First-principles data

Compound, Symmetry, System, lab value, Theory, Result
MnCoFe2, C2/m, -, -, PET-OMat-S (machine-learned potential), mean atomic volume 11.1 Å^3/atom
Ti2Ni2GeSi, No. 31, -, -, LDA, ΔH_f -0.85 eV/atom
NaYOS, No. 25, -, -, PBEsol, ΔH_f -2.08 eV/atom
Hg2SSe, No. 156, "(0001) biaxial strain, ε = -3.6%", -, PBE, E_strain 19.01 meV per atom; avg. in-plane stress (+ = tension) -2.884 GPa
CoFe, R-3m, -, Fe0.5Co0.5 (Pm-3m): saturation moment per atom = 2.42 μB (magnetization), r2SCAN, magnetic moment 2.20 μB per atom
LiBe2SiGe, No. 129, -, -, PBE, mean atomic volume 14.3 Å^3/atom
GeBi4Te7, No. 164, -, "electron mass = 0.27 m_e (298 K, conductivity mass, strongly degenerate n-type, plasma-edge reflectivity)", rev-vdW-DF2, electron effective mass m* 0.11 m_e
W2CoAl5, No. 123, -, -, r2SCAN, density of states within about 0.2 eV of the Fermi energy 0.305 states/eV per atom; degree of spin polarisation around E_F -63.42 %; maximum local spin moment 1.679 μB